Simulation summary

We ran r2SCAN+rVV10 on LiInSiTeSe₃ in P1, triclinic and found that its mean atomic volume is 27.9 Å^3/atom.
When Na₄CuSc₂In₃ZrS₁₂ in P2₁/m, monoclinic is calculated with r2SCAN+rVV10, the mean atomic volume is 20.4 Å^3/atom.
When UTaO₅ in C2/c, monoclinic is calculated with r2SCAN+U, the mean atomic volume is 14.0 Å^3/atom.
We ran r2SCAN+rVV10 on La₂Ru in I4/mmm, tetragonal and found that its mean atomic volume is 29.1 Å^3/atom.
We ran r2SCAN meta-GGA on Cu₂ZnHfTe₄ in I4̄, tetragonal and found that its mean atomic volume is 28.6 Å^3/atom.
When Na₂LiNbO₄ in P2/c, monoclinic is calculated with r2SCAN meta-GGA, the mean atomic volume is 11.0 Å^3/atom.
We ran r2SCAN meta-GGA on TiMo₃C₄ in R3m, rhombohedral and found that its mean atomic volume is 10.2 Å^3/atom.
When HfTa3C4 in Pm-3m is calculated with r2SCAN meta-GGA, the mean atomic volume is 11.4 Å^3/atom.
When fresnoite-type Rb₂V₃O₈ is calculated with r2SCAN meta-GGA, the mean atomic volume is 17.1 Å^3/atom.
We ran r2SCAN meta-GGA on CdPtO₃ in R3̄, rhombohedral and found that its mean atomic volume is 12.4 Å^3/atom.
We ran r2SCAN meta-GGA on MgV2O4 in I41/amd and found that its mean atomic volume is 10.6 Å^3/atom. Experimentally, MgV2O4 (Fd-3m) has a volume of 10.66 Å³/atom (diffraction).
When ThGeO4 in I41/a is calculated with r2SCAN meta-GGA, the mean atomic volume is 12.8 Å^3/atom. When ThGeO4 (I41/amd) is measured, the volume is 14.24 Å³/atom (diffraction).
When CaMn(BO₃)₂ in R3̄, rhombohedral is calculated with r2SCAN+rVV10, the mean atomic volume is 9.9 Å^3/atom.
We ran r2SCAN+rVV10 on CaAgBi2 in P4/nmm and found that its mean atomic volume is 26.7 Å^3/atom.
When Nb₁₂Al₄SiC₆P in P6̄, hexagonal is calculated with r2SCAN meta-GGA, the mean atomic volume is 14.3 Å^3/atom.
We ran r2SCAN+rVV10 on Sr₆Ni₂AsCl₅ in I4/mmm, tetragonal and found that its mean atomic volume is 30.2 Å^3/atom.
When Ba2CdCrO6 in Fm-3m is calculated with r2SCAN+U, the mean atomic volume is 13.6 Å^3/atom.
We ran r2SCAN meta-GGA on Y₅Si₄ in P2₁/c, monoclinic and found that its mean atomic volume is 23.5 Å^3/atom.
We ran r2SCAN meta-GGA on Fe2Pd in P63/mmc and found that its mean atomic volume is 13.0 Å^3/atom.
We ran r2SCAN meta-GGA on Zr₂Rh₂N in P3̄m1, trigonal and found that its mean atomic volume is 15.3 Å^3/atom.
We ran r2SCAN+rVV10 on Na8Ti8S31 in P1 and found that its mean atomic volume is 20.9 Å^3/atom.
We ran r2SCAN+U on Ni₂NbBO₆ in Pnma, orthorhombic and found that its mean atomic volume is 9.8 Å^3/atom. In the lab, it shows a volume of 9.73 Å³/atom (diffraction).
We ran r2SCAN meta-GGA on Co₂Al₃ in P3̄m1, trigonal and found that its mean atomic volume is 13.4 Å^3/atom.
We ran r2SCAN meta-GGA on ScSb₅O₁₄ in P1̄, triclinic and found that its mean atomic volume is 11.6 Å^3/atom.
We ran r2SCAN meta-GGA on Mn₉Al in P2₁, monoclinic and found that its mean atomic volume is 14.2 Å^3/atom.
When Ca₁₅OsO₁₆ in Im3̄m, cubic is calculated with r2SCAN meta-GGA, the mean atomic volume is 13.4 Å^3/atom.
We ran r2SCAN+rVV10 on Ac3AgSiSe7 in P63 and found that its mean atomic volume is 27.7 Å^3/atom.
When BaSrAl₂Ge₂N₆ in P2₁, monoclinic is calculated with HSE06 hybrid DFT, the mean atomic volume is 13.4 Å^3/atom.
When LiAlO2 in I41/amd is calculated with HSE06 hybrid DFT, the mean atomic volume is 7.7 Å^3/atom. In experiments on LiAlO2 (P41212), the volume is 10.43 Å³/atom (345 K, diffraction).
When La₂CdAsP₃ in P2₁, monoclinic is calculated with r2SCAN meta-GGA, the mean atomic volume is 24.5 Å^3/atom.
When Ca₃La₂Ni₇ in P3̄m1, trigonal is calculated with r2SCAN+rVV10, the mean atomic volume is 22.3 Å^3/atom.
When Pt₅Ga₃ in Pmma, orthorhombic is calculated with r2SCAN meta-GGA, the mean atomic volume is 15.2 Å^3/atom. As measured, Pt5Ga3 (Cmmm) has a volume of 14.74 Å³/atom (diffraction).